First-principles data

InGaBi$_2$ (P$\bar{4}$m2)
functional: DFT-PBEsol
cell parameter a: 4.784 Å
lattice parameter c: 4.793 Å

La$_2$PtZnGe$_2$ (P$\bar{6}$m2)
functional: DFT-PBEsol
cell parameter a: 4.307 Å
lattice parameter c: 8.426 Å

CdZnO$_2$ (R3m)
functional: DFT-PBEsol
cell parameter a: 3.355 Å
lattice parameter c: 16.96 Å
density ρ: 6.319 g cm⁻³
nearest-neighbor distance averaged over all atoms: 2.012 Å
mean separation ⟨d⟩ between cadmium and its 4 closest neighbors: 2.162 Å

Hf3ZrSe8 (P-3m1)
functional: PBE+D3(BJ)
cell parameter a: 7.443 Å
lattice parameter c: 6.067 Å
density ρ: 7.179 g cm⁻³
nearest-neighbor distance averaged over all atoms: 2.668 Å
mean layer spacing: 6.067 Å

Bi$_3$SbTe$_6$ (Pm)
functional: PBE+D3(BJ)
cell parameter a: 7.551 Å
unit-cell parameter b: 4.355 Å
lattice parameter c: 10.39 Å
density ρ: 7.580 g cm⁻³
nearest-neighbor distance averaged over all atoms: 3.066 Å
conventional unit-cell parameter β: 104.0 °

orthorhombic tridymite (silica) (C222$_1$)
functional: DFT-PBEsol
cell parameter a: 5.001 Å
unit-cell parameter b: 8.876 Å
lattice parameter c: 8.316 Å
density ρ: 2.162 g cm⁻³
nearest-neighbor distance averaged over all atoms: 1.615 Å
minimum distance between any two atoms: 1.610 Å
observed: a = 5.034, b = 8.755, c = 8.212 Å (diffraction, on the paper's own axes), density 2.26 g/cm³ (α-tridymite)

CuZr2 (I4/mmm)
functional: DFT (r2SCAN)
cell parameter a: 3.216 Å
lattice parameter c: 11.20 Å
density ρ: 7.050 g cm⁻³
nearest-neighbor distance averaged over all atoms: 2.853 Å
minimum distance between any two atoms: 2.853 Å
observed: a = 3.227, c = 11.206 Å (C11b)

thortveitite-type indium germanate, Ga-on-Ge substitution, 1 in every 6 substituted
functional: DFT-PBEsol
cell parameter a: 6.558 Å
unit-cell parameter b: 8.955 Å
lattice parameter c: 4.993 Å
mean dopant–neighbour distance over the 4 closest atoms: 1.835 Å
relative variation of the volume per atom: 0.565 %

Ba$_2$YInTe$_5$ (P2$_1$), Sb-on-Te substitution (next to 2 Y), 1 in every 20 substituted
functional: DFT (r2SCAN)
cell parameter a: 4.577 Å
unit-cell parameter b: 14.31 Å
lattice parameter c: 10.49 Å
mean dopant–neighbour distance over the 2 closest atoms: 3.091 Å
relative variation of the volume per atom: 0.077 %

FePtPdNi (Pmmm)
functional: DFT-PBEsol
cell parameter a: 3.623 Å
unit-cell parameter b: 3.786 Å
lattice parameter c: 3.805 Å

Nb$_2$Mo$_2$SSe$_7$ (P3m1)
functional: rev-vdW-DF2
cell parameter a: 3.361 Å
lattice parameter c: 25.63 Å

RuCuAg (I4mm)
functional: DFT-PBEsol
cell parameter a: 2.621 Å
lattice parameter c: 12.05 Å